Within SevenNet-0 (machine-learned potential), UCo2Ni2In in Pm, no. 6 is found to have a vt (polycrystal) of 1.508 km/s and a Debye temperature ΘD from the average sound velocity of 210.9 K.
Cu2InAlSe4 in Aem2, no. 39 was studied in PET-OMat-S (machine-learned potential), where its vt (polycrystal) equals 2.102 km/s and its Debye temperature ΘD from the average sound velocity equals 243.6 K.
Within DFT-HSE06, SrYFe2O5 in P4/mmm is found to have a vt (polycrystal) of 3.650 km/s and a Debye temperature ΘD from the average sound velocity of 523.9 K.
Li3PSe4 in Pmn21 was studied in DFT-r2SCAN, where its vt (polycrystal) equals 1.855 km/s and its Debye temperature ΘD from the average sound velocity equals 216.8 K.
Within DFT-r2SCAN, RbCN in Pmmn, no. 59 is found to have a vt (polycrystal) of 1.388 km/s and a Debye temperature ΘD from the average sound velocity of 156.6 K.
AgFe2SbTe4 in I-42m, no. 121 was studied in DFT-r2SCAN (remark: not the ground state), where its vt (polycrystal) equals 1.404 km/s and its Debye temperature ΘD from the average sound velocity equals 148.7 K.
Within DFT-HSE06, KGdSeS in P2/m, no. 10 is found to have a vt (polycrystal) of 2.401 km/s and a Debye temperature ΘD from the average sound velocity of 259.8 K.
Ga2Al4P3As3 in P3m1, no. 156 was studied in DFT-r2SCAN, where its vt (polycrystal) equals 3.659 km/s and its Debye temperature ΘD from the average sound velocity equals 434.4 K.
Within PET-OMat-S (machine-learned potential), Ti3NbSi2 in Cmme, no. 67 is found to have a vt (polycrystal) of 4.252 km/s and a Debye temperature ΘD from the average sound velocity of 559.2 K.
KTlCdSnTe4 in I222, no. 23 was studied in DFT-r2SCAN, where its vt (polycrystal) equals 1.431 km/s and its Debye temperature ΘD from the average sound velocity equals 145.5 K.
GaBPAs in R3m was studied in optB88-vdW, where its vt (polycrystal) equals 3.946 km/s and its Debye temperature ΘD from the average sound velocity equals 496.8 K.
TiRu4Al3 in Cmmm, no. 65 was studied in MACE-MPA-0 (machine-learned potential), where its vt (polycrystal) equals 3.788 km/s and its Debye temperature ΘD from the average sound velocity equals 521.0 K.
Al6P3AsSb2 in P3m1 was studied in DFT-r2SCAN, where its vt (polycrystal) equals 3.564 km/s and its Debye temperature ΘD from the average sound velocity equals 410.4 K.
Within SevenNet-0 (machine-learned potential), Co3Ga2Al in I4/mmm, no. 139 (I4/mmm ordering, 67% unlike pairs) is found to have a vt (polycrystal) of 2.802 km/s and a Debye temperature ΘD from the average sound velocity of 411.3 K.
Within DFT-r2SCAN, CsSnH in P2_1/m, no. 11 is found to have a vt (polycrystal) of 1.141 km/s and a Debye temperature ΘD from the average sound velocity of 117.1 K.
NiAgCu2 in P2/m was studied in DFT (LDA), where its vt (polycrystal) equals 2.388 km/s and its Debye temperature ΘD from the average sound velocity equals 349.6 K.
PdMn in P4/mmm, no. 123 was studied in DFT-PBEsol, where its vt (polycrystal) equals 2.861 km/s and its Debye temperature ΘD from the average sound velocity equals 394.3 K.
Ti2FeF9 in P-3m1, no. 164 was studied in DFT-PBEsol, where its vt (polycrystal) equals 3.683 km/s and its Debye temperature ΘD from the average sound velocity equals 501.5 K.
Within DFT-PBEsol, KHgTe in C2/m, no. 12 is found to have a vt (polycrystal) of 1.078 km/s and a Debye temperature ΘD from the average sound velocity of 110.6 K.
Within DFT-r2SCAN, CrFe5Al2 in I4/mmm, no. 139 (remark: doubtful: it relaxed to a cell whose proportions differ from the given one's by over 8%) is found to have a vt (polycrystal) of 3.152 km/s and a Debye temperature ΘD from the average sound velocity of 455.3 K.
Within DFT-PBEsol, VNi6Ge6 in P6/mmm, no. 191 (same cell size and shape as HfNi6Ge6) is found to have a vt (polycrystal) of 2.918 km/s and a Debye temperature ΘD from the average sound velocity of 411.7 K.
BaSr3O3 in Imm2, no. 44 was studied in SevenNet-l3i5 (machine-learned potential), where its vt (polycrystal) equals 1.742 km/s and its Debye temperature ΘD from the average sound velocity equals 192.1 K.
Within DFT-PBEsol, AlNb2Mo in Immm, no. 71 is found to have a vt (polycrystal) of 2.875 km/s and a Debye temperature ΘD from the average sound velocity of 377.7 K.
Within vdW-DF2, RuAl2 in Cmcm, no. 63 is found to have a vt (polycrystal) of 3.544 km/s and a Debye temperature ΘD from the average sound velocity of 479.9 K. Experiment gives RuAl2 (orthorhombic TiSi2 type, Fddd) a Debye temperature of 520 K (ceramic, from elastic constants, ultrasonic pulse echo).